MgRbCl3 (space group Pm-3m) was studied in r2SCAN, where its volume equals 25 Å3/atom. Experiment gives MgRbCl3 (P63/mmc) a volume of 25.54 Å³/atom (diffraction). ZnInPTe (space group R3m) was studied in PBEsol, where its maximum zone-centre phonon frequency ω_max of the modelled cell equals 332.5 cm^-1. Within EAM (force field), Ta5Pd2 (space group I4/mmm, No. 139) (biaxially strained by +2.4% in the (001) plane) is found to have a volume of 18 Å3/atom. NaYSe2 (space group R-3m, No. 166) (using the NaInSe2 cell parameters) was studied in AM05, where its calculated energy gap equals 1.5 eV. CuZn2BS4 (space group I-4, No. 82) was studied in LDA, where its ΔEf equals -0.7 eV atom⁻¹. Nb4N4S3O (space group P1, No. 1) was studied in r2SCAN, where its volume equals 14 Å3/atom. Within PET-OMat-S (machine-learned potential), wolframite-type ScTaO4 (space group P2/c) (-2% uniaxial strain along [010]) is found to have a volume of 12 Å3/atom. TiRhAg2 (space group I4/mmm) (at 1.5 GPa) was studied in PET-OMat-S (machine-learned potential), where its volume equals 16 Å3/atom. Within SCAN+rVV10, CsKWO2F4 (space group Cm, No. 8) is found to have a volume of 17 Å3/atom. CuNbAl2 (space group P4/mmm, No. 123) was studied in LDA, where its volume equals 14 Å3/atom. thortveitite-type indium germanate (biaxially strained by +1.5% in the (001) plane, cell otherwise fixed) was studied in r2SCAN, where its low-frequency dielectric constant equals 16. beta-molybdenum monoboride was studied in PET-MAD-S 1.6 (machine-learned potential), where its volume equals 10 Å3/atom. In experiments on MoB (I41/amd), the volume is 10.23 Å³/atom (diffraction).